First-principles data

1. FeCo<sub>5</sub>Pt<sub>6</sub> in Cmmm, (001) in-plane biaxial strain of +1.5%: EAM (force field) volume per atom 13.0 Å3/atom
2. Hf2ZrSnO8 in Pmm2: r2SCAN electron band mass 0.47 m_e
3. Nb<sub>2</sub>CrSe<sub>4</sub> in C2/m, -1% [100] uniaxial strain: BLYP (remark: doubtful) volume per atom 20.5 Å3/atom [measured: unstrained Nb2CrSe4 (C2/m): volume 19.17 Å³/atom (diffraction)]
4. NiAl5 in C2/m: EAM (force field) lowest Γ-point phonon frequency excluding acoustic modes (imaginary reported as negative) 118.6 cm-1
5. SnSiO4 in Pc: PBEsol calculated bandgap energy 3.11 eV
6. NiO, sheet, on the lattice of SnO: PBE density of states N(E) averaged over approximately E<sub>F</sub> ± 0.4 eV 0.869 states/eV per atom, spin polarization around the Fermi energy -48.01 %, maximum local spin moment 0.926 μ_B
7. RuCuAl in P3m1, P = 9 GPa: r2SCAN lowest Γ-point phonon frequency excluding acoustic modes (imaginary reported as negative) 111.7 cm-1
8. CaSrZr<sub>2</sub>O<sub>6</sub> in P4/mmm: MACE-MPA-0 (machine-learned potential) (remark: without LO-TO splitting) maximum zone-center phonon frequency (no LO-TO splitting) 798 cm-1
9. SrSi2 in P4132: PBE G<sub>VRH</sub> 31.43 GPa, Young's modulus (Voigt–Reuss–Hill average) 80.30 GPa, energy relative to the P4332 phase 0.00 meV/atom, Poisson's ratio (Hill) 0.277, v<sub>L</sub> (polycrystal) 5.476 km/s, speed of sound (shear waves, polycrystal) 3.039 km/s
10. Ge<sub>7</sub>C in Amm2: GFN1-xTB (tight binding) lowest Γ-point phonon frequency excluding acoustic modes (imaginary reported as negative) -96.11 cm-1
11. monoclinic BaBiO<sub>3</sub> in C2/m: r2SCAN (remark: doubtful: it includes the strain energy of another functional's geometry) ΔE<sub>f</sub> -2.04 eV per atom
12. Nb<sub>3</sub>P in I-42m, P = 10 GPa: PBEsol (remark: doubtful: the average over energy may be far from the value at the Fermi level itself, and can even change the other way) density of states N(E) averaged over approximately E<sub>F</sub> ± 0.4 eV 0.813 states/eV per atom